First-principles data

r2SCAN meta-GGA run on ZnCr2O4 (Fd-3m), +2.4% biaxial strain in the (001) plane (remark: not the ground state) finished: mean atomic volume = 10.5 Å³/atom [measured: unstrained ZnCr2O4 (Fd-3m): volume 10.32 Å³/atom (298 K, diffraction)]
Stillinger-Weber (force field) run on Hg₄S₂SeTe (No. 156) finished: bulk modulus B0 = 55 GPa
r2SCAN meta-GGA run on Th₂SbN₂ (No. 139), -2% equibiaxial strain in (001) (remark: without LO-TO splitting) finished: highest optical phonon frequency at Γ = 583 cm-1
SevenNet-l3i5 (machine-learned potential) run on Cu2ZnSiO4 (P-3m1) finished: mean atomic volume = 10.9 Å³/atom
SevenNet-0 (machine-learned potential) run on Fe₂Co₃Pt₇Cu₂ (No. 99) finished: lowest zone-center optical phonon frequency (negative if imaginary) = 23.83 cm-1
rev-vdW-DF2 run on WTaSeTe₃ (No. 156) finished: lattice parameter a = 3.540 angstrom, c lattice constant = 13.77 angstrom, ρ_calc = 9.183 g cm⁻³, nearest-neighbor distance averaged over all atoms = 2.711 angstrom
rev-vdW-DF2 run on Sc2Ge2Te5 (P-3m1), +3% biaxial strain in the (0001) plane finished: mean atomic volume = 29.6 Å³/atom
vdW-DF-cx run on WReO₆ (No. 123), under 7.5 GPa finished: DOS near EF (about ±0.2 eV) = 0.152 states/eV per atom